Simulation summary

DFT-r2SCAN predicts that F9GaSc2 (space group P-3m1) (uniaxially strained by -2.4% along [0001]) has a calculated E_g of 7.23 eV.
DFT-r2SCAN gives As2Mo (space group Cmc2_1) (+2% isotropic strain within the (001) plane) a calculated E_g of 0.00 eV. Experimentally, unstrained As2Mo (C2/m) has a band gap of 0 eV (a metal, no gap).
HISS predicts that Mn3Si (space group P6_3/mmc) (same cell size and shape as Mn3Ge) has a calculated E_g of 0.00 eV. Experiment gives unstrained Mn3Si (Fm-3m) a band gap of 0 eV (a metal, no gap).
optB88-vdW predicts that CuIn2Ni2 (space group P-3m1) (-3% isotropic strain within the (0001) plane) has a calculated E_g of 0.00 eV.
TM gives Mo4GaGeC2 (space group P-6m2) (-1.5% uniaxial strain along [0001]) a calculated E_g of 0.00 eV.
DFT-r2SCAN gives N5Zr4 (space group I4/m) (+1.6% isotropic strain within the (001) plane) a calculated E_g of 0.00 eV.
HSE06+D3 predicts that F4Si (space group C2/c) (-1% isotropic strain within the (001) plane) has a calculated E_g of 10.27 eV.
DFT-r2SCAN predicts that Al5CoRh2W2 (space group P-1) (C2/m ordering) has a calculated E_g of 0.00 eV.
DFT-HSE06 predicts that CdPb3S4 (space group Imma) has a calculated E_g of 1.32 eV.
rSCAN gives Ag3Au3O4 (space group R-3m) a calculated E_g of 0.00 eV.
DFT-PBEsol gives Au2V (space group Cmcm) a calculated E_g of 0.00 eV.
vdW-DF-C09 predicts that Al3CuIr3 (space group R3m) (-3.6% isotropic strain within the (10-10) plane) has a calculated E_g of 0.00 eV.
DFT-HSE06 gives Mn2CrGeS6 (space group R3) (+4.5% uniaxial strain along [0001], other dimensions held) a calculated E_g of 0.00 eV.
r2SCAN+D3(BJ) gives As4Te3 (space group R-3m) (+3% strain along the [0001] axis, no transverse cell relaxation) a calculated E_g of 0.00 eV.
TPSSh gives CCuNO (space group P2_1/m) (+1.5% isotropic strain within the (001) plane) a calculated E_g of 3.98 eV.
N12 gives AgCu2O10S2 (space group C2/m) (pressurized to 5 GPa) a calculated E_g of 0.00 eV.
PBEsol+DMFT gives Al2Ru7 (space group P-3m1) a calculated E_g of 0.00 eV.
GW (G0W0@PBEsol) predicts that Ag3ClI2 (space group Imm2) has a calculated E_g of 2.28 eV.
DFT-r2SCAN predicts that CoGe3Pd2Zr3 (space group Amm2) (same cell size and shape as Ti3CoPd2Ge3) has a calculated E_g of 0.00 eV.
r2SCAN+rVV10 predicts that In3Pd2PtZr3 (space group P-62m) (same cell size and shape as Ti3Pd2PtIn3) has a calculated E_g of 0.00 eV.
r2SCAN+rVV10 predicts that Br3Li3MoO3 (space group R3) has a calculated E_g of 2.46 eV.
CAM-B3LYP gives X2-O5SiY2 (space group C2/c) (+1.5% isotropic strain within the (010) plane) a calculated E_g of 9.59 eV. Experiment gives unstrained O5SiY2 (C2/c) an optical gap of 6.69 eV (8 K).
DFT-HSE06 predicts that ordered AlP0.5As0.5 (space group R-3m) has a calculated E_g of 0.95 eV.
DFT-HSE06 gives AlNb4Ti5 (space group P4/mmm) (remark: doubtful: it relaxed to a cell whose proportions differ from the given one's by over 8%) a calculated E_g of 0.00 eV.